Simulation summary

Within PBEsol, 1T-titanium disulfide is found to have an energy of formation of -1.35 eV/atom. Experimentally, it has a formation enthalpy of -407.1 kJ/mol (A (low-temperature solid), 298 K).

Bi2I4O13 (P2_12_12_1) was studied in revTPSS, where its energy of formation equals -0.60 eV/atom.

Within rVV10, Ti3O5(OH)2 (C2/m) is found to have an energy of formation of -2.62 eV/atom.

Within r²SCAN+D3, NbCo3 (P6_3mc) is found to have an energy of formation of -0.04 eV/atom. When NbCo3 (phase not stated) is measured, the formation enthalpy is -14.1 kcal/mol (298 K).

Li2WO3(TeO3) (P2_1/c) was studied in vdW-DF-cx, where its energy of formation equals -1.95 eV/atom.

mercuric sulfate (Pmn2_1) was studied in PBEsol, where its energy of formation equals -1.09 eV/atom. As measured, it has a formation enthalpy of -704.17 kJ/mol (298 K).

Within RPA, BeSO4 (I-4) (on the r2SCAN structure) is found to have an energy of formation of -1.96 eV/atom. Experimentally, it has a formation enthalpy of -288.05 kcal/mol (α, 298 K).

beta-germanium nitride was studied in revPBE, where its energy of formation equals 0.13 eV/atom. Measurements on Ge3N4 (phase not stated) find a formation enthalpy of -65.3 kJ/mol (298 K).

C40 vanadium disilicide was studied in SCAN, where its energy of formation equals -0.44 eV/atom. In the lab, it shows a formation enthalpy of -30 kcal/mol (298 K).

lanthanum nickel carbide (Amm2) was studied in optB88-vdW, where its energy of formation equals -0.33 eV/atom.

Within revPBE, cubic silver molybdate is found to have an energy of formation of -1.09 eV/atom. Measurements on it find a formation enthalpy of -840.6 kJ/mol (298.15 K).

Within HSE06, Sr-122 (I4/mmm) is found to have an energy of formation of -0.69 eV/atom.

Within PBE+D3, silver(I) tungstate (Pnn2) is found to have an energy of formation of -1.23 eV/atom. Experimentally, Ag2WO4 (phase not stated) has a formation enthalpy of -221.2 kcal/mol (298 K).

Nb3Ir (Pm-3n) was studied in r²SCAN+rVV10, corrected for spin-orbit coupling, where its energy of formation equals -0.49 eV/atom.

Within HSEsol, Rb4Ge(P2S6)2 (C2/c) is found to have an energy of formation of -0.76 eV/atom.

Within vdW-DF2, CrCl2 (Pnnm) is found to have an energy of formation of -1.27 eV/atom. When it is measured, the formation enthalpy is -395.4 kJ/mol, or -1.366 eV/atom (orthorhombic, 298 K).

Within r²SCAN+D4, Co2FeSi (Fm-3m) is found to have an energy of formation of -0.44 eV/atom. As measured, it has a formation enthalpy of -154 kJ/mol (powder, 298 K, high-temperature direct synthesis calorimetry).

Within PBE0, neodymium tetraboride (P4/mbm) is found to have an energy of formation of -0.62 eV/atom. Experiment gives it a formation enthalpy of -266 kJ/mol (give or take 0.016, at 298 K).

pyrite-type RuS2 (Pa-3) was studied in r²SCAN+D3, where its energy of formation equals -0.75 eV/atom. In experiments on it, the formation enthalpy is -47 kcal/mol (298 K).

Within optB88-vdW, Ru3Sn7 (Im-3m) is found to have an energy of formation of -0.16 eV/atom.

Within r²SCANh, calcium titanium silicate (C2/c) is found to have an energy of formation of -3.35 eV/atom. In experiments on CaTiSiO5 (P21/c), the formation enthalpy is -613.95 kcal/mol (298 K).

Within r²SCANh, fluorite-type SrCl2 (Fm-3m) is found to have an energy of formation of -2.87 eV/atom. Measurements on it find a formation enthalpy of -828.4 kJ/mol (298 K).

Within PBE, Ce7Ni3 (P63mc) is found to have an energy of formation of -0.17 eV/atom.

Within r²SCAN0, Tl2TeI6 (P21/c) is found to have an energy of formation of -0.46 eV/atom.

Within LAK, CdCl2-type ferrous chloride is found to have an energy of formation of -1.24 eV/atom. Experimentally, it has a formation enthalpy of -342 kJ/mol (trigonal).

Within r²SCAN0, thenardite (Na2SO4) (Fddd) is found to have an energy of formation of -2.00 eV/atom. As measured, it has a formation enthalpy of -1387.1 kJ/mol (298.15 K).

Within revPBE, Ba2GdInSe5 (Cmc21) is found to have an energy of formation of -1.61 eV/atom.

Within vdW-DF2, α-GeSe (Pnma) is found to have an energy of formation of -0.31 eV/atom. Measurements on it find a formation enthalpy of -0.261 eV/atom (298.15 K, fluorine combustion calorimetry).

Within r²SCAN, corrected for spin-orbit coupling, Ba2HgS5 (Pnma) is found to have an energy of formation of -1.37 eV/atom.

Cs2AgInCl6 double perovskite (Fm-3m) was studied in revPBE, where its energy of formation equals -1.35 eV/atom.

NaCl-type strontium sulfide was studied in PBE, where its energy of formation equals -2.16 eV/atom. In experiments on SrS (Fm-3m), the formation enthalpy is -452.3 kJ/mol, or -2.344 eV/atom (298 K).

C14 zirconium dialuminide (P6_3/mmc) was studied in revTPSS, where its energy of formation equals -0.57 eV/atom. As measured, ZrAl2 (P63/mmc) has a formation enthalpy of -147 kJ/mol, or -0.508 eV per atom (give or take 0.024, at 298 K, from a review of thermodynamic studies).